First-principles data

Crystal  Space group  System  Method  Remark  Result  lab value
rhombohedral C2HfTa  No. 166  -  DFT (PBEsol)  -  atomic volume 11.5 Å³ per atom  -
triclinic HfO6SiSn  No. 1  -  DFT (PBE)  -  harmonic mean of the directional hole effective masses 3.836 m_e  -
orthorhombic Co2MnNi4Pt  No. 25  -  r2SCAN meta-GGA  -  electronic density of states near the Fermi level (within about 0.2 eV) 0.911 states/eV per atom; DOS spin polarization near EF -64.49 %; maximum local spin moment 3.463 μB  -
tetragonal TlS  I4/mcm  at 2 GPa  PET-OMat-S (machine-learned potential)  -  atomic volume 25.8 Å³ per atom  TlS (I4/mcm) at ambient pressure: volume = 25.76 Å³/atom (diffraction)
GaS  -  atomically thin sheet, +1.6% in-plane uniaxial strain perpendicular to the shortest lattice vector, other dimensions fixed  revPBE+D3(BJ)  -  lowest zone-center optical phonon frequency (negative if imaginary) 66.21 cm^-1  -
orthorhombic ordered Si0.5Sn0.5  No. 44  -  PBE0  -  calculated minimum direct band gap 0.834 eV  -
monoclinic LaLuO6Sc2  No. 6  -  SevenNet-0+D3(BJ) (machine-learned potential)  without LO-TO splitting  highest optical phonon frequency at Γ 649 cm^-1  -
Sr2TiRuO6  P4/mmm  -2.4% biaxial strain in the (100) plane  r2SCAN meta-GGA  -  atomic volume 11.7 Å³ per atom  -